{"compound": "Ni4Au3Ag2Sn3", "space_group": "P-3m1", "method": "MACE-MPA-0 (machine-learned potential)", "formation energy per atom [eV/atom]": -0.05}
{"compound": "Ru-Rh compound Ru₇Rh₃", "space_group": "P3m1", "method": "PBEsol", "cell parameter a [Å]": 2.692, "lattice constant c [Å]": 21.32, "crystallographic density Dx [g/cm³]": 12.61, "nearest-neighbor distance averaged over all atoms [Å]": 2.617}
{"compound": "SrCoSi₂O₆", "space_group": "C2/c", "method": "PBE+U", "volume [Å³/atom]": 11.9}
{"compound": "TiSiO₄", "space_group": "P-6m2", "method": "LDA", "remark": "without LO-TO splitting", "highest-frequency Γ mode without LO–TO splitting [1/cm]": 1205}
{"compound": "Y₂VPO₈", "space_group": "I-4m2", "method": "r2SCAN", "volume [Å³/atom]": 12.7}
{"compound": "InAl₂P₃ (indium aluminum phosphide)", "space_group": "P3m1", "system": "-3.6% (0001) biaxial strain", "method": "PBE", "electron effective mass m* [m₀]": 0.33}
{"compound": "dhcp Pd", "method": "PET-OMat-S (machine-learned potential)", "volume [Å³/atom]": 15.4, "observed": "Pd (Fm-3m): volume = 14.75 Å³/atom (diffraction)"}
{"compound": "IrCo2NiSi8", "space_group": "C2/m", "method": "GFN1-xTB (tight binding)", "lowest optical phonon frequency at Γ (imaginary shown as negative) [1/cm]": 29.07}
{"compound": "GaAlN2", "space_group": "R3m", "system": "+6.75% shear strain between [11-20] and [1-100]", "method": "PBEsol+D3(BJ)", "computed bandgap energy [eV]": 2.53}
{"compound": "TiPdGe (titanium palladium germanide)", "space_group": "P-62m", "system": "-3% [11-20] uniaxial strain", "method": "PBEsol", "density of electronic states g(E) within roughly 0.2 eV on either side of the Fermi level [states/eV per atom]": 0.518, "elastic strain energy [meV/atom]": 7.886, "uniaxial stress (+ tensile, − compressive) [GPa]": -5.333}
{"compound": "Fe8PtNi3", "space_group": "P-3m1", "system": "-0.75% uniaxial strain along [0001]", "method": "MACE-MPA-0 (machine-learned potential)", "volume [Å³/atom]": 12.3}
{"compound": "In2Al4As4BiP", "space_group": "P3m1", "system": "at 4.5 GPa", "method": "r²SCAN+SOC", "density of electronic states g(E) within roughly 0.4 eV on either side of the Fermi level [states/eV per atom]": 0.120}
{"compound": "CsGeI₂Br", "space_group": "Pmmm", "system": "-0.8% (001) biaxial strain", "method": "PBEsol", "volume [Å³/atom]": 37.2}
{"compound": "Fe₂ZrO₄ (iron zirconium oxide)", "space_group": "Fd-3m", "system": "with the lattice vectors of Fe₂TiO₄", "method": "PBE", "density of electronic states g(E) within roughly 0.4 eV on either side of the Fermi level [states/eV per atom]": 0.498, "spin polarisation in the vicinity of the Fermi level [%]": -99.79, "maximum local spin moment [Bohr magnetons]": 3.495}
{"compound": "CaCu5-type YCo₅", "system": "-0.5% (10-10) biaxial strain", "method": "MACE-MPA-0 (machine-learned potential)", "elastic strain energy [meV/atom]": 0.486, "average in-plane stress (tensile positive) [GPa]": -1.127}
{"compound": "Ga₂InBN₄", "space_group": "P3m1", "method": "r²SCAN+rVV10", "computed minimum direct band gap [eV]": 1.385}
{"compound": "LiPbN", "space_group": "P42/mmc", "system": "at 1.5 GPa", "method": "r²SCAN+rVV10", "density of electronic states g(E) within roughly 0.2 eV on either side of the Fermi level [states/eV per atom]": 0.219}
{"compound": "Hf₅Al₂C₃ (hafnium aluminum carbide)", "space_group": "R-3m", "method": "PET-OMAD-S (machine-learned potential)", "lowest optical phonon frequency at Γ (imaginary shown as negative) [1/cm]": 44.61}
{"compound": "Sr₃Zr₃In₂N₂ (strontium zirconium indium nitride)", "space_group": "P-4m2", "method": "PBEsol", "cell parameter a [Å]": 4.782, "lattice constant c [Å]": 9.572, "crystallographic density Dx [g/cm³]": 6.026, "nearest-neighbor distance averaged over all atoms [Å]": 2.523}
{"compound": "Hf₃ZrC₂N₂", "space_group": "Pm", "method": "PBE", "density of electronic states g(E) within roughly 0.2 eV on either side of the Fermi level [states/eV per atom]": 0.248}
{"compound": "ScF3", "space_group": "Pm-3m", "method": "r2SCAN", "computed bandgap energy [eV]": 6.97}
{"compound": "2H-SiC", "space_group": "P63mc", "system": "-1.2% biaxial strain in the (10-10) plane", "method": "GFN1-xTB (tight binding)", "computed bandgap energy [eV]": 2.69, "observed": "unstrained SiC (2H, P63mc): band gap = 3.2 eV"}
{"compound": "MgSnZn₂O₄ (magnesium tin zinc oxide)", "space_group": "P-42m", "system": "+1.6% axial strain along [001] at fixed cross-section", "method": "MACE-MPA-0+D3(BJ) (machine-learned potential)", "elastic strain energy [meV/atom]": 1.199, "uniaxial stress (+ tensile, − compressive) [GPa]": 1.735}
{"compound": "TiGe₃O₈", "space_group": "C2/m", "system": "+2% biaxial (010) strain at constant perpendicular cell length", "method": "r2SCAN", "computed bandgap energy [eV]": 2.15}